DFT results

ordered In0.125Ga0.5Al0.375Sb (space group R3m); PET-MAD-S 1.6 (machine-learned potential); volume: 30 Å³/atom
Co2PdPtNi2 (space group P3m1); DFT (PBEsol); density of electronic states g(E) within roughly 0.2 eV on either side of the Fermi level: 1.181 states/eV per atom; near-EF spin polarization: -71.01 %; largest single-site spin moment (m_max): 1.863 μB
AlYO3 (space group P3m1); SevenNet-l3i5 (machine-learned potential); volume: 13 Å³/atom; vs experiment: AlYO3 (P63/mmc): volume = 12.34 Å³/atom (diffraction)
TiWO5 (space group Pm); r2SCAN meta-GGA; hole conductivity effective mass (directional harmonic mean): 1.946 m_e
Sb2Te3, nanosheet, biaxial in-plane strain ε = -0.5%; PBE+D3(BJ); CBM depth below vacuum: 4.1 eV
YTlNi2F8 (space group I422); PBE+U; total magnetic moment per atom: 0.3 μ_B/atom
Ba2Bi2Te5 (space group P-3m1); rVV10; density of electronic states g(E) within roughly 0.2 eV on either side of the Fermi level: 1.133 states/eV per atom
cubic BaTiO3 (space group Pm-3m); DFT (PBEsol); theoretical minimum direct band gap: 1.888 eV; vs experiment: band gap = 3.41 eV (thermal gap from high-temperature equilibrium conductivity (above 600 C), conductivity minimum vs PO2)
La2RuAlO6 (space group P4/mmm), at 5 GPa; DFT (PBEsol); volume: 11 Å³/atom
FeCoNi2 (space group R3m); EAM (force field); volume: 11 Å³/atom
Th2Co17 (space group R-3m), +3% uniaxial deformation along [11-20]; DFT (PBEsol); density of electronic states g(E) within roughly 0.4 eV on either side of the Fermi level: 1.236 states/eV per atom; near-EF spin polarization: -59.03 %; largest single-site spin moment (m_max): 1.609 μB; elastic strain energy: 7.271 meV atom⁻¹; stress along the uniaxial loading direction (positive for tension): 6.267 GPa
AgCu2Sn (space group Pmn21); PET-OMAD-S (machine-learned potential); volume: 15 Å³/atom
Sc3GaGe (space group Pm-3m); DFT (PBE); lowest ω_opt(Γ) (< 0 if imaginary): -57.22 cm⁻¹
Ag3Sb (space group Pmmn), (010)-plane biaxial strain: +2%; DFT (PBE); volume: 20 Å³/atom; vs experiment: unstrained Ag3Sb (Pmmn): volume = 19.03 Å³/atom (diffraction)
Zr3CN (space group R-3), +1.6% uniaxial strain along [0001]; DFT (PBEsol); density of electronic states g(E) within roughly 0.2 eV on either side of the Fermi level: 0.714 states/eV per atom; elastic strain energy: 3.249 meV atom⁻¹; stress along the uniaxial loading direction (positive for tension): 4.537 GPa
WMoS2Se2 (space group P-6m2); PET-OMat-S+D3(BJ) (machine-learned potential) (remark: without LO-TO splitting); top zone-centre optical mode: 420 cm⁻¹
ZnSnCl6, nanosheet; DFT (PBEsol); ionization potential: 7.9 eV
K2FeCoSe4 (space group C2), +2.4% biaxial strain in the (001) plane; DFT (PBE); a: 7.467 Å; b lattice parameter: 12.05 Å; lattice parameter c: 5.507 Å; mass per unit volume: 3.700 g/cm^3; avg. NN distance rNN: 2.602 Å; shortest Se–X distance (X in the first shell): 2.325 Å
Sr3HfTi2O9 (space group P4/mmm), at 5 GPa; vdW-DF; electron effective mass m*: 0.63 m_e
Ta2O5 (space group P21/m), at the lattice parameters of V2O5; CHGNet 0.3.0+D3(BJ) (machine-learned potential) (remark: doubtful: it relaxed to a cell whose proportions differ from the given one's by over 8%; without LO-TO splitting); top zone-centre optical mode: 957 cm⁻¹
ReNi2Si (space group Fm-3m), at the lattice parameters of MnNi2Si; optB86b-vdW; density of electronic states g(E) within roughly 0.2 eV on either side of the Fermi level: 1.155 states/eV per atom; mean magnitude of the group velocity on the Fermi surface: 2.607 10⁵ m/s
InGa2N2As (space group P3m1); DFT (PBEsol); volume: 16 Å³/atom
Au3PdSn4 (space group P-3m1); rSCAN (remark: doubtful: it includes the strain energy of another functional's geometry); heat of formation: -0.2 eV atom⁻¹
W2MoS5Se (space group Cm), -1% uniaxial strain along [010]; PET-MAD-S 1.6+D3(BJ) (machine-learned potential); elastic strain energy: 1.228 meV atom⁻¹; stress along the uniaxial loading direction (positive for tension): -2.219 GPa
PdNi (space group Pm-3m); MACE-MPA-0 (machine-learned potential) (remark: without LO-TO splitting); top zone-centre optical mode: 197 cm⁻¹
ordered Zr0.125Ti0.875Si (space group Amm2), (100)-plane biaxial strain: -0.8%; DFT (PBEsol); distance from Si to its farthest first-shell neighbor: 3.075 Å; ε⊥ (normal to the (100) plane): 0.755 %
rocksalt NbC (space group Fm-3m), (111)-plane biaxial strain: -4.5%; r2SCAN meta-GGA; volume: 11 Å³/atom; vs experiment: unstrained NbC (Fm-3m): volume = 11.16 Å³/atom (diffraction)
Ni2Co5Pt3 (space group P3m1); PW91; density of electronic states g(E) within roughly 0.2 eV on either side of the Fermi level: 0.920 states/eV per atom; near-EF spin polarization: -52.55 %; largest single-site spin moment (m_max): 1.871 μB
PtNiSi2 (space group P21); DFT (PBEsol); density of electronic states g(E) within roughly 0.4 eV on either side of the Fermi level: 0.278 states/eV per atom
Li3YV4O12 (space group P1); PBE+U; volume: 10 Å³/atom
FeCoMnNi (space group Pmmm); PET-OMat-S (machine-learned potential); heat of formation: 0.0 eV atom⁻¹
SrCaO2 (space group P-6m2), +2% uniaxial strain along [1-100]; PBE+D3; theoretical minimum direct band gap: 3.235 eV